With DFT-r2SCAN, we obtain for EuMn₂P₂ (P3̄m1) (remark: without LO-TO splitting) a highest Γ-point phonon frequency of 353 cm-1.
Calculations on LaYInZn (F4̄3m) with DFT-HSE06 (remark: without LO-TO splitting) yield a highest Γ-point phonon frequency of 135 cm-1.
With DFT-PBEsol, we obtain for Ga₂AlP₂Sb (I4̄m2) (remark: without LO-TO splitting) a highest Γ-point phonon frequency of 412 cm-1.
With DFT-HSE06, we obtain for SrRhF6 (R-3) (remark: doubtful: it relaxed to a cell whose proportions differ from the given one's by over 8%; without LO-TO splitting) a highest Γ-point phonon frequency of 633 cm-1.
Calculations on Lu₂CrO₆ (I4̄2m) (using the Lu₂MoO₆ cell parameters) with DFT-HSE06 (remark: without LO-TO splitting) yield a highest Γ-point phonon frequency of 975 cm-1.
Calculations on RbAlIn₂Cl₆ (R3) with DFT-HSE06 (remark: without LO-TO splitting) yield a highest Γ-point phonon frequency of 324 cm-1.
Calculations on zirconium monogermanide (ZrGe) (Cmcm) with MACE-MPA-0 (machine-learned potential) (remark: without LO-TO splitting) yield a highest Γ-point phonon frequency of 243 cm-1.
Calculations on Sr₂Sc (R3̄m) with PET-MAD-S 1.6 (machine-learned potential) (remark: without LO-TO splitting) yield a highest Γ-point phonon frequency of 152 cm-1.
Calculations on TiTa₇ (P4/mmm) (using the TiMo₇ cell parameters) with DFT-PBEsol (remark: without LO-TO splitting) yield a highest Γ-point phonon frequency of 262 cm-1.
Calculations on BaRhO₆I (P312) with r2SCAN+D3(BJ)-ATM (remark: without LO-TO splitting) yield a highest Γ-point phonon frequency of 668 cm-1.
Calculations on RaN₂ (C2/c) with PET-MAD-S 1.6 (machine-learned potential) (remark: without LO-TO splitting) yield a highest Γ-point phonon frequency of 1332 cm-1.
Calculations on Cu₈Co (I4/mmm) with DFT-PBEsol (remark: without LO-TO splitting) yield a highest Γ-point phonon frequency of 244 cm-1.
With DFT-PBEsol, we obtain for aluminium nitride (AlN) (R3m) (at 2.5 GPa) (remark: without LO-TO splitting) a highest Γ-point phonon frequency of 855 cm-1. Experiment gives AlN (F-43m) a highest zone-centre phonon of 646 cm⁻¹ (film, infrared spectroscopic ellipsometry).
With PET-OMAD-S (machine-learned potential), we obtain for ZrNbW₂Ge₂ (P4mm) (remark: without LO-TO splitting) a highest Γ-point phonon frequency of 261 cm-1.
Calculations on VMoC (P31m) with DFT-PBEsol (remark: without LO-TO splitting) yield a highest Γ-point phonon frequency of 721 cm-1.
With DFT-HSE06, we obtain for CdSe (Fm-3m) (+1.2% biaxial strain in the (110) plane) (remark: without LO-TO splitting) a highest Γ-point phonon frequency of 83 cm-1. In the lab, unstrained CdSe (wurtzite, P63mc) shows a zone-centre TO phonon of 21 meV (300 K, E1).
Calculations on Zn₂SeTe (P3m1) (at 1 GPa) with PET-MAD-S 1.6+D3(BJ) (machine-learned potential) (remark: without LO-TO splitting) yield a highest Γ-point phonon frequency of 244 cm-1.
With DFT-PBEsol, we obtain for RbLaSe2 (P-3m1) (remark: without LO-TO splitting) a highest Γ-point phonon frequency of 167 cm-1.
With DFT-HSE06, we obtain for ScAg₂Ga (P4/mmm) (remark: without LO-TO splitting) a highest Γ-point phonon frequency of 213 cm-1.
With DFT-PBEsol, we obtain for Sr₂TiZrO₆ (C2/m) (remark: without LO-TO splitting) a highest Γ-point phonon frequency of 805 cm-1.
Calculations on LuHfN (P-6m2) (on the lattice of ScHfN) with DFT-r2SCAN (remark: without LO-TO splitting) yield a highest Γ-point phonon frequency of 582 cm-1.
Calculations on Ca₂OTe (I4̄2d) (using the Cd₂OTe cell parameters) with DFT-HSE06 (remark: without LO-TO splitting) yield a highest Γ-point phonon frequency of 508 cm-1.
Calculations on Sc₂InAl₂N₅ (R3̄m) (at 12 GPa) with DFT-PBEsol (remark: without LO-TO splitting) yield a highest Γ-point phonon frequency of 750 cm-1.
Calculations on ZrIrZnIn (F-43m) with PET-OMat-S (machine-learned potential) (remark: without LO-TO splitting) yield a highest Γ-point phonon frequency of 186 cm-1.
Calculations on Sn4CGe3 (P-4m2) with rev-vdW-DF2 (remark: without LO-TO splitting) yield a highest Γ-point phonon frequency of 399 cm-1.
Calculations on In₆PSb₅ (Pmm2) with DFT-PBEsol (remark: without LO-TO splitting) yield a highest Γ-point phonon frequency of 293 cm-1.
Calculations on K₃In₂Cl₅ (I4/mmm) (using the K₃In₂Br₅ cell parameters) with DFT-PBEsol (remark: without LO-TO splitting) yield a highest Γ-point phonon frequency of 152 cm-1.
With DFT-PBEsol, we obtain for foordite (tin niobate) ((001)-plane biaxial strain: -3%) (remark: without LO-TO splitting) a highest Γ-point phonon frequency of 896 cm-1.
Calculations on PbCd₃S₄ (Cm) ((100)-plane biaxial strain: +3%) with DFT-PBEsol (remark: without LO-TO splitting) yield a highest Γ-point phonon frequency of 297 cm-1.
With r2SCAN+D3(BJ), we obtain for orthorhombic bismuth sulphide (remark: without LO-TO splitting) a highest Γ-point phonon frequency of 307 cm-1.
Calculations on CsPbSb (R3m) with PET-OMat-S (machine-learned potential) (remark: without LO-TO splitting) yield a highest Γ-point phonon frequency of 129 cm-1.
Calculations on SrLaAg₂P₂ (P3̄m1) with PET-OMAD-S (machine-learned potential) (remark: without LO-TO splitting) yield a highest Γ-point phonon frequency of 274 cm-1.